Simulation summary

Within DFT (PBEsol), InPbI3 (Cmcm) is found to have an atomic volume of 39.1 Å3/atom. When BaO6Br2 (C2/c) is measured, the volume is 17.99 Å³/atom (diffraction). BaO₆Br₂ (C2/c) was studied in PBE0, where its atomic volume equals 18.8 Å3/atom. TiW₅N₆ (P3m1) was studied in MACE-MPA-0 (machine-learned potential), where its atomic volume equals 11.8 Å3/atom. Within DFT (r2SCAN), W₃Ge (Pm-3n) is found to have an atomic volume of 15.3 Å3/atom. Cu₁₂WMg₃ (P4/mmm) was studied in DFT (r2SCAN), where its atomic volume equals 13.0 Å3/atom. Within DFT (r2SCAN), Pt₃NiMgS₅O₃ (Cm) is found to have an atomic volume of 16.8 Å3/atom. Within DFT (r2SCAN), CrMo₂NbN₄ (P3m1) is found to have an atomic volume of 9.8 Å3/atom. Ca4O2TeSe (Amm2) was studied in DFT (r2SCAN), where its atomic volume equals 22.8 Å3/atom. Ag₆Ni (I4/mmm) was studied in MACE-MPA-0 (machine-learned potential), where its atomic volume equals 17.0 Å3/atom. Experiment gives RhPb2 (I4/mcm) a volume of 21.64 Å³/atom (diffraction). RhPb2 (Fm-3m) was studied in rSCAN, where its atomic volume equals 24.2 Å3/atom. Within vdW-DF2, CuRh₈ (I4/mmm) (pressure: 8 GPa) is found to have an atomic volume of 14.6 Å3/atom. ordered Si₁.₅Ge₀.₅C (Cm) was studied in DFT-LDA, where its atomic volume equals 12.8 Å3/atom. Ni₂IrTiGe₂ (P4mm) was studied in DFT (PBEsol), where its atomic volume equals 13.3 Å3/atom. Within MACE-MPA-0 (machine-learned potential), TaSi₂C₃ (P3m1) (pressure: 6 GPa) is found to have an atomic volume of 11.4 Å3/atom. When unstrained Ga2La (P6/mmm) is measured, the volume is 23.79 Å³/atom (diffraction). Ga₂La (P6/mmm) (-2% [1-100] uniaxial strain) was studied in DFT-LDA, where its atomic volume equals 22.3 Å3/atom. NbTaO₅ (Pm) was studied in DFT (r2SCAN), where its atomic volume equals 13.8 Å3/atom.